Simulation summary

Compound; Symmetry; Case; Theory; Volume per atom [A^3/atom]; lab value
chalcopyrite MgSiP2; I-42d; -; HSE; 20.8; volume = 20.65 Å³/atom (diffraction)
CsNbWTe₄; Pbcm; -; HSE; 32.6; -
Rh2Si; P-6; no spin; r²SCAN; 13.5; -
Ni₂VO₄F; C2/c; -; r2SCAN+U; 11.7; -
fluorite-type PtAl₂; Fm3̄m; -; r²SCAN; 17.1; volume = 17.20 Å³/atom (diffraction)
AgGa₃; P4/mmm; -; r2SCAN+rVV10; 17.0; -
Dy₂IrAu; Fm3̄m; -; r²SCAN; 21.1; -
Si₇P₈; C2/m; -; HSE; 31.1; -
Ag₂HgSiTe₄; Pc; -; r²SCAN; 31.6; -
Ag₃PSe₄; P4̄3m; spin-paired calculation; r2SCAN+rVV10; 24.8; -
NbV₃O₁₀; P4/n; -; r2SCAN+U; 12.8; -
Ag₄SbPS₆; Cm; -; r²SCAN; 22.4; -
Hf₃SnO₈; P2; -; r²SCAN; 12.2; -
Sc₂ReRu; P4/mmm; -; r²SCAN; 17.3; -
BaPtP₂O₇; C2/m; -; r2SCAN+rVV10; 14.7; -
AgFe₂Se₃; Pnma; -; r²SCAN; 23.5; -